| Crystal | Symmetry | System | expt. | Theory | Remark | Energy of formation [eV per atom] |
|---|---|---|---|---|---|---|
| NbW3Co2Ni2Ge4 | Pm | - | - | SevenNet-0 (machine-learned potential) | - | -0.20 |
| monoclinic Co3Ir3Cu2Al6 | Pm | - | - | PBEsol | - | -0.16 |
| rhombohedral RuPt2Al4 | R-3m | - | - | r2SCAN+rVV10 | doubtful: it includes the strain energy of another functional's geometry | -1.02 |
| monoclinic LaAuS2 | C2/m | - | - | MACE-MPA-0 (machine-learned potential) | - | -1.35 |
| triclinic Ba2Sr2Ca3 | P-1 | - | - | SOGGA | doubtful: it includes the strain energy of another functional's geometry | 0.03 |
| monoclinic ordered PtS0.5Se1.5 | Pm | two-dimensional structure, 1-layer | - | vdW-DF2 | doubtful: it includes the strain energy of another functional's geometry | -0.16 |
| triclinic HfZrVTe2Se4 | P1 | - | - | r2SCAN+D3(BJ) | - | -1.11 |
| CsCl-type ScIr | - | - | formation enthalpy = -179.4 kJ/mol, or -0.9297 eV/atom (powder, direct synthesis calorimetry) | r2SCAN+rVV10 | - | -1.11 |
| hexagonal ordered Ba0.5Ca0.5As | P-6m2 | - | - | LDA | doubtful: it includes the strain energy of another functional's geometry | -1.08 |
| trigonal Sr2PtSn6 | P-3m1 | - | - | PET-OMAD-S (machine-learned potential) | - | -0.54 |
| tetragonal MoFePtNi | I-4m2 | - | - | PBEsol | - | -0.15 |
| orthorhombic Nb2Ru2CN | Imma | - | - | r2SCAN+SOC | - | -0.54 |
| TlSe-type InGaSe2 | I4/mcm | - | - | SCAN+rVV10 | doubtful: it includes the strain energy of another functional's geometry | -0.52 |
| tetragonal U2Ru2Sn | P4/mbm | - | - | r²SCAN | - | -0.29 |
| orthorhombic Pt6Ni5Si | Cmmm | - | - | r²SCAN | - | -0.24 |
| monoclinic W4S4TeSe3 | Cm | - | - | PET-MAD-S 1.6+D3(BJ) (machine-learned potential) | - | -0.73 |